Compound	Symmetry	System	Functional	Remark	Result	expt.
V2Lu2O7	Fd-3m, No. 227	lattice fixed to that of Lu2Zr2O7	HSE06	-	magnetic moment per atom 0.2 μ_B/atom	V2Lu2O7 (Fd-3m): net moment = 0.176 μB/atom (at 5 K, by magnetisation measurements, on a polycrystal)
Al8Cu3NiRu4	Amm2, No. 38	under biaxial strain of +0.5% in the (010) plane	GGA-PBEsol	-	volume 13 Å³ per atom	-
Sn3Br4I2	P-3m1, No. 164	-	LDA	-	calculated energy gap 1.8 eV	-
In2Ca3O6	I4/mmm, No. 139	-	AM05	-	calculated energy gap 1.1 eV	-
Al3Np	Pm-3m, No. 221	+4.5% [110] uniaxial strain, lateral dimensions fixed	GGA-PBEsol	not the ground state	average nearest-neighbour interatomic distance 2.979 angstrom; shortest center-to-vertex distance in the Al coordination polyhedron 2.979 angstrom; longest Al–neighbour distance in the first coordination sphere 3.113 angstrom	-
Zn2AuMgGe	I4mm, No. 107	-	HSE06	-	E_form -0.2 eV/atom	-
SrGeF	R-3m	-	GGA-PBEsol	-	speed of sound (shear waves, polycrystal) 2.739 km s⁻¹; Debye temperature from elastic constants 330.6 K	-
Ni3Mo	Pmmn, No. 59	under biaxial strain of +0.8% in the (001) plane	PBEsol+DMFT	-	max. long-lived d moment (PM state) 0.169 μB; maximum equal-time d-shell moment 1.797 μB; mass enhancement factor 1.350	-
HfAgScSe4	Imma, No. 74	-	LDA	doubtful: it includes the strain energy of another functional's geometry	E_form -1.2 eV/atom	-
BiPbPO6	P312, No. 149	-	GGA-PBEsol	without LO-TO splitting	highest Γ-point phonon frequency 686 cm^-1	-
CuSbTe2	Cmmm, No. 65	-	PET-MAD-S 1.6 (machine-learned potential)	-	minimum optical phonon frequency ω_min at the Γ point (imaginary modes negative) -42.25 cm^-1	-
V2MgS4	Fd-3m, No. 227	-	r²SCAN	-	magnetic moment per atom 0.6 μ_B/atom	-
B1 SrO	-	under biaxial strain of +3% in the (110) plane	HSE06	-	calculated energy gap 4.7 eV	unstrained SrO (Fm-3m): band gap = 5.7 eV
Zn3Hg2MgCaS7	Cm, No. 8	-	HSE06	-	unit-cell parameter a 29.27 angstrom; cell length b 4.028 angstrom; lattice parameter c 5.649 angstrom; crystallographic density D_x 4.502 g/cm³; average nearest-neighbour interatomic distance 2.410 angstrom; angle between the a and c axes of the conventional cell 101.0 deg	-
SnGeAs2	I-42d, No. 122	-	PET-OMat-S (machine-learned potential)	doubtful: it relaxed to a cell whose proportions differ from the given one's by over 8%	volume 26 Å³ per atom	-
LaCrCl2F4	I4/mmm	spins alternating (110) planes	PBE0	-	calculated energy gap 4.9 eV	-
Al5In2P3As4	R3m, No. 160	under 2 GPa	EV93	-	directional harmonic mean hole mass ⟨1/m_h*⟩⁻¹ 0.319 m0	-
AuPt5	P-62m, No. 189	lattice fixed to that of Pt5Cu	EAM (force field)	-	Voigt–Reuss–Hill shear modulus 70.06 GPa; E_Hill 196.1 GPa; elastic constant C11 473.3 GPa; elastic constant C12 309.7 GPa; elastic constant C13 250.4 GPa; elastic constant C33 397.7 GPa	-
Fe3As	P63/mmc	-	GGA-PBEsol	-	calculated energy gap 0.0 eV	-
InGa2AgSc4	R-3m, No. 166	-	GGA-PBEsol	-	E_form -0.5 eV/atom	-
Sc3Ir2Ag3	P-62m	-	optB86b-vdW	-	E_form -0.6 eV/atom	-
TaNb4Ru5	P2/m	+2.4% uniaxial strain along [001], other dimensions held	r²SCAN	-	electronic DOS in a window of about ±0.2 eV centered on the Fermi energy 0.624 states/eV per atom; σ_uniaxial (tensile > 0) 8.333 GPa	-
GaYB2O6	R-3, No. 148	-	HSE06	-	volume 10 Å³ per atom	-
Hg2GeSe4	I-42m	-	HSE06	-	calculated energy gap 1.4 eV	Hg2GeSe4 (low-temperature tetragonal, I-4): band gap = 1.17 eV